Calculated properties

HSE predicts that MgIn2S4 (space group #74) has a mean atomic volume of 22.1 Å^3/atom. When MgIn2S4 (Fd-3m) is measured, the volume is 21.80 Å³/atom (diffraction).
optB88-vdW predicts that Ba3Gd2P4S16 (space group #60) has a mean atomic volume of 25.1 Å^3/atom. As measured, Ba3Gd2P4S16 (Pbcn) has a volume of 24.87 Å³/atom (293 K, diffraction).
r2SCAN0 gives α-ThSi2-type LaSi2 a lattice parameter a of 4.410 Å and a lattice constant c of 13.451 Å. When it is measured, a = 4.28, c = 13.75 Å (C_c (ThSi2 type)).
GGA-PBEsol predicts that Ba3Ho2P4S16 (space group Pbcn) (remark: 4f levels left out) has a computed smallest direct band-gap energy Eg,dir of 2.27 eV.
HSEsol predicts that NaBO2 (space group #167) has a computed smallest direct band-gap energy Eg,dir of 5.94 eV.
HSEsol gives Mn5Si3-type Zr5Si3 (space group P63/mcm) a heat of formation of -0.95 eV atom⁻¹. As measured, it has a formation enthalpy of -613 kJ/mol.
GGA-PBE gives BiSeI (space group #62) (remark: it relaxed far from the starting structure) a mean atomic volume of 38.0 Å^3/atom. As measured, it has a volume of 32.34 Å³/atom (293 K, diffraction).
rev-vdW-DF2 gives Co3Sn2S2 (space group #166) a heat of formation of -0.40 eV atom⁻¹.
LDA predicts that CsB3O5 (space group P212121) has a heat of formation of -2.71 eV atom⁻¹.
BEEF-vdW predicts that monoclinic GeP (space group C2/m) has a heat of formation of -0.02 eV atom⁻¹. Measurements on it find a formation enthalpy of -21 kJ/mol (298.15 K).
rVV10 predicts that monazite-type SrCrO4 has a mean atomic volume of 14.6 Å^3/atom. As measured, it has a volume of 14.26 Å³/atom (diffraction).
PET-OMat (a learned potential that was trained on PBE), at its own relaxed structure and not DFT's gives C40 VSi2 (space group P6422) a heat of formation of -0.48 eV atom⁻¹. As measured, it has a formation enthalpy of -30 kcal/mol (298 K).
GGA-PBEsol predicts that hydroxyl topaz (Al2SiO4(OH)2) (space group #62) has a computed band-gap energy of 5.28 eV.
LDA predicts that Sc5Ga3 (space group #193) has a mean atomic volume of 19.6 Å^3/atom.
MS2 gives cubic Laves phase LaRu2 a spin moment per La atom of 0.01 μ_B and a spin moment per Ru atom of 0.14 μ_B.
PBE+U gives FeSiO3 (space group #61) a heat of formation of -2.49 eV atom⁻¹. As measured, FeSiO3 (Pbca) has a formation enthalpy of -1194.4 kJ/mol (ferrosilite, 298.15 K).
DD-r2SCANH with spin-orbit coupling predicts that Ag2MoO4 (space group Fd-3m) (on the r2SCAN structure) has a computed band-gap energy of 4.18 eV. Measurements on it find an optical gap of 3.38 eV (the highest of five samples, the lowest being 3.30 eV, at an unstated temperature, by diffuse reflectance, on a powder).
vdW-DF-cx predicts that Bi2Ge3O9 (space group #176) has a K0 of 52 GPa.
B3LYP predicts that LiAl(PO4)(OH) (space group P-1) (remark: of the electrons alone, at long wavelengths) has an optical refractive index of 1.60 and an optical anisotropy Δn of 0.0288. As measured, it has a refractive index of 1.623 (montebrasite, at 589 nm, middle principal value).
PET-OMATPES (a learned potential that was trained on r2SCAN), at its own relaxed structure and not DFT's predicts that δ-HfN has a heat of formation of -1.94 eV atom⁻¹. In experiments on it, the formation enthalpy is -88.2 kcal/mol (B1, 298 K).
r²SCAN gives Na2MoO4 (space group Fd-3m) an εs of 5.9. Measurements on it find a static permittivity of 4.1 (ceramic, microwave, 13.394 GHz).
r2SCANh gives thortveitite-type Mn2P2O7 a computed band-gap energy of 4.86 eV.
r2SCAN+D4 gives LaFe4Sb12 (space group Im-3) a second-order elastic constant C33 of 196 GPa, a second-order elastic constant C44 of 54.9 GPa and a second-order elastic constant C66 of 54.9 GPa.
optB86b-vdW predicts that C15 NbCo2 (space group #227) has a heat of formation of -0.17 eV atom⁻¹. In experiments on NbCo2 (Fd-3m), the formation enthalpy is -13.7 kcal/mol (298 K).
r2SCAN+D3 predicts that chalcopyrite CuGaSe2 (space group #122) has a longitudinal sound velocity of 4.54 km s⁻¹, a transverse speed of sound of 2.40 km s⁻¹ and a characteristic Debye temperature Θ of 284 K. As measured, it has a Debye temperature of 275 K (chalcopyrite).
r2SCAN+rVV10 predicts that C15 HfCo2 (space group #227) has a mean atomic volume of 13.5 Å^3/atom. Experiment gives it a volume of 13.68 Å³/atom (diffraction).
G0W0@HSE06 gives NaSc(SeO3)2 (space group Pnma) (on the r2SCAN structure) a computed band-gap energy of 7.00 eV. In the lab, it shows an optical gap of 5.5 eV (298 K, UV-vis diffuse reflectance).
B3LYP predicts that C14 Laves phase HfMn2 has a heat of formation of -0.03 eV atom⁻¹. Measurements on it find a formation enthalpy of -61 kJ/mol (give or take 0.021, by direct synthesis calorimetry).
r2SCANh predicts that AlB2-type MnB2 (space group #191) has a spin moment per Mn atom of 3.36 μ_B. As measured, it has an ordered moment of 2.6 μB (for Mn, 77 K).
MS2 predicts that tetragonal SrMoO4 has a lattice parameter a of 5.407 Å and a lattice constant c of 11.982 Å. When SrMoO4 (I41/a) is measured, a = 5.403, c = 12.041 Å (powder XRD).
BEEF-vdW predicts that LuAg2 (space group #139) has a heat of formation of -0.28 eV atom⁻¹.
optB86b-vdW predicts that Ta (space group Im-3m) has a longitudinal sound velocity of 4.16 km s⁻¹, a transverse speed of sound of 1.96 km s⁻¹ and a characteristic Debye temperature Θ of 251 K. Measurements on it find a longitudinal speed of sound of 4.16 km/s (polycrystal), a transverse speed of sound of 2036 m/s (293 K) and a Debye temperature of 245 K (representative value).